Q: What does mBEEF give for triclinic C$_{10}$H$_{6}$Br$_{2}$N$_{2}$O$_{4}$ in P$\bar{1}$ (remark: doubtful: it includes the strain energy of another functional's geometry)?
A: The energy of formation is -0.3 eV/atom.

Q: What does GGA-PBEsol give for tetragonal Pt$_{7}$AlGe$_{2}$ in I4/mmm?
A: The energy of formation is -0.5 eV/atom.

Task: estimate the rev-vdW-DF2 result for monoclinic Sr$_{2}$MgBr$_{6}$ in C2/m.
Answer: energy of formation -2.2 eV/atom

Q: What does GGA-PBEsol give for hexagonal PdPtNi$_{6}$ in P$\bar{6}$m2 (spins ferromagnetic)?
A: The energy of formation is 0.0 eV/atom.

Task: estimate the DFT-LDA result for rhombohedral hafnium(IV) selenide in R$\bar{3}$m (remark: doubtful: it includes the strain energy of another functional's geometry).
Answer: energy of formation -1.3 eV/atom

Q: What does PET-MAD-S 1.6 (machine-learned potential) give for trigonal Cd$_{2}$Hg$_{6}$S$_{5}$Te$_{3}$ in P3m1?
A: The energy of formation is -0.3 eV/atom.

Q: What does GGA-PBEsol give for tetragonal Nb$_{4}$CrMn$_{3}$ in P4/mmm?
A: The energy of formation is -0.1 eV/atom.

Q: What does GGA-PBEsol give for FeWSe4 in P2/c?
A: The energy of formation is -0.3 eV/atom.

Task: estimate the vdW-DF-C09 result for Hf5In in Cmmm (remark: doubtful: it includes the strain energy of another functional's geometry).
Answer: energy of formation -0.1 eV/atom

Q: What does HSE give for Sr2CuAuO4 in C2/m?
A: The energy of formation is -1.6 eV/atom.

Task: estimate the optB88-vdW result for Pb4CdS2Se3 in R-3m.
Answer: energy of formation -0.7 eV/atom

Q: What does AM05 give for Ti4CdAu in Pmmn (remark: doubtful: it includes the strain energy of another functional's geometry)?
A: The energy of formation is -0.2 eV/atom.

Q: What does GGA-PBEsol give for tetragonal Hf$_{4}$RuN$_{4}$ in I4/m?
A: The energy of formation is -1.5 eV/atom.

Task: estimate the r²SCAN result for orthorhombic nickel diselenide in Pbca (remark: doubtful: it includes the strain energy of another functional's geometry).
Answer: energy of formation -0.2 eV/atom
Experimentally, NiSe2 (Pa-3) has a formation enthalpy of -109 kJ/mol (give or take 0.044, at 298 K).

Task: estimate the HSE result for tetragonal FrLiHgS$_{2}$ in I$\bar{4}$m2.
Answer: energy of formation -0.9 eV/atom

Task: estimate the PBEsol+D3(BJ) result for tetragonal Ca$_{2}$MgAg$_{4}$Al$_{3}$ in P$\bar{4}$m2 (remark: doubtful: it includes the strain energy of another functional's geometry).
Answer: energy of formation -0.2 eV/atom

Task: estimate the PBEsol+D3 result for RbKC2 in Cc (remark: doubtful: it includes the strain energy of another functional's geometry).
Answer: energy of formation 0.4 eV/atom

Q: What does AM05 give for tetragonal Sc$_{5}$AgAu$_{4}$ in P4/mmm (remark: doubtful: it includes the strain energy of another functional's geometry)?
A: The energy of formation is -0.7 eV/atom.

Task: estimate the vdW-DF3-opt1 result for chalcopyrite copper aluminium disulphide.
Answer: energy of formation -0.9 eV/atom

Q: What does r²SCAN give for monoclinic Sr$_{2}$GaSiP in P2$_{1}$/m?
A: The energy of formation is -0.8 eV/atom.

Task: estimate the MACE-MPA-0 (machine-learned potential) result for Nb₂SSeTe₂ in No. 156 (P3m1 ordering, 4% unlike pairs) (remark: doubtful: it includes the strain energy of another functional's geometry).
Answer: energy of formation -0.7 eV/atom

Q: What does r²SCAN give for tetragonal Co$_{4}$Rh in I4/m?
A: The energy of formation is 0.0 eV/atom.

Task: estimate the HSE result for rhombohedral Mg$_{3}$Hg$_{4}$Se$_{7}$ in R3m (R3m order with 43% unlike pairs).
Answer: energy of formation -0.8 eV/atom

Q: What does MACE-MPA-0 (machine-learned potential) give for tetragonal CsIn$_{2}$P in I4$_{1}$/amd?
A: The energy of formation is 0.3 eV/atom.

Q: What does PET-OMat-S (machine-learned potential) give for cubic Ca$_{8}$Pd in Fm$\bar{3}$m?
A: The energy of formation is -0.2 eV/atom.

Task: estimate the optB88-vdW result for trigonal Sr$_{2}$CoZnO$_{2}$S$_{2}$ in P3m1 (remark: doubtful: it includes the strain energy of another functional's geometry).
Answer: energy of formation -2.0 eV/atom

Q: What does GGA-PBEsol give for Ga3B3As4Sb2 in P3m1?
A: The energy of formation is 0.2 eV/atom.

Q: What does vdW-DF3-opt1 give for Hf4Ru5Zn in P4/mmm?
A: The energy of formation is -0.7 eV/atom.

Q: What does rMS-RPBEl give for monoclinic PdPt$_{2}$PTe in P2$_{1}$/m?
A: The energy of formation is -0.3 eV/atom.

Q: What does PET-OMAD-S (machine-learned potential) give for Cd3Zn2STe4 in Cm?
A: The energy of formation is -0.4 eV/atom.

Task: estimate the GGA-PBEsol result for orthorhombic Nb$_{2}$PtLi$_{3}$ in Pmm2.
Answer: energy of formation 0.2 eV/atom

Q: What does GGA-PBEsol give for triclinic Ba$_{3}$SrAu$_{2}$O in P1?
A: The energy of formation is -1.1 eV/atom.